Computed values

Compound	Symmetry	System	Functional	Calculated smallest direct gap [eV]	experimental value
KAgSe	P4/nmm	-	r2SCAN meta-GGA	0.940	-
InAl2P2As	Cm	(010) surface, 10.0 Å thick film	r2SCAN meta-GGA	1.673	-
ordered Zr0.5Ti0.5O2	P21	-	r2SCAN meta-GGA	3.117	Zr0.5Ti0.5O2 (alloy, Pbcn): band gap 3.65 eV (diffuse reflectance at room temperature)
CsAlCl4	Pnma	(100) surface, 11.6 Å thick film	HISS	7.409	-
CsRbO	R3m	(11-20) surface, 4.1 Å thick film	HSE06 hybrid DFT	1.468	-
FrNa2AsS4	I-42m	(100) surface, 3.6 Å thick film	HISS	3.456	-
Ag2SnTe3	Cmc21	(100) surface, 13.5 Å film	HISS	1.390	-
As2OS2	P1	-	rVV10	0.988	-
Rb4HfTe4	I-42m	(110) surface, 15.7 Å thick film	HSE06 hybrid DFT	3.024	-
BaHfAs2	R-3m	(11-20) surface, 4.0 Å film	HISS+SOC	1.873	-
In2SnO5	Cmcm	-	SG4	1.521	-
HfS2	R-3m	sheet, 3 layers	HSE06+D3	2.886	-
HfSnGe2O8	Cmmm	(010) surface, 9.9 Å thick film	HSE06 hybrid DFT	3.264	-
SrYAuSe3	P21/m	(010) surface, 4.1 Å thick film	HSE06 hybrid DFT	2.219	-
ordered In0.5Al0.5P	I-42d	(110) surface, 6.0 Å thick film	GGA-PBEsol	0.718	In0.5Al0.5P (alloy, F-43m): smallest direct gap 2.69 eV (film, 5 K)
InSeO3F	P-1	(001) surface, 19.6 Å film	vdW-DF3-opt1	3.492	-
In4GaAs5	I-4	(100) surface, 14.2 Å film	HSEsol	1.355	Ga0.2In0.8As (alloy, F-43m): band gap 0.51 eV (film, 300 K, direct; epitaxial single crystal on (100) GaAs, n = 1e17-1e18 cm-3, electroreflectance)
Na3LiWO5	P-1	(100) surface, 10.4 Å thick film	HSE06 hybrid DFT	3.590	-
In2AlPSb2	I-4m2	(100) surface, 6.6 Å thick film	HSE06 hybrid DFT	1.225	-
HfZrS2Se2	P21/m	sheet, 4 layers	r2SCAN+D3(BJ)-ATM	1.046	-
Li9BiSb2	Immm	-	HSE06 hybrid DFT	1.148	-
Mg2GeO4	Fddd	(001) surface, 13.5 Å thick film	HSE06 hybrid DFT	4.683	Mg2GeO4 (spinel, Fd-3m): optical gap 5.1 eV (film, spectroscopic ellipsometry)
BaZnTiSe4	P4/nbm	(100) surface, 12.2 Å thick film	HISS	3.178	-
B3NPAs	Cm	(010) surface, 8.9 Å thick film	HSE06 hybrid DFT	2.140	-
BaCa2P2	P-3m1	(10-11) surface, 14.5 Å thick film	HISS	2.544	-
MgSn5Te6	C2/m	(010) surface, 13.2 Å thick film	HSE06 hybrid DFT	0.989	-
monoclinic Ba2BiSbO6	-	(010) surface, 9.0 Å thick film	GGA-PBEsol	0.818	-
WMo2S4Te2	Cm	sheet, 1 layer	rev-vdW-DF2	1.572	-
TlInF3	C2/m	(010) surface, 8.7 Å thick film	DFT-LDA	1.988	-
ZrSn2S4Se2	C2/m	-	HSE06+D3	1.804	-
RbNaS	P4/nmm	(100) surface, 11.6 Å thick film	sX-LDA	2.326	-
CdHg4ZnS6	Cm	(010) surface, 18.4 Å thick film	HSE06 hybrid DFT	1.427	-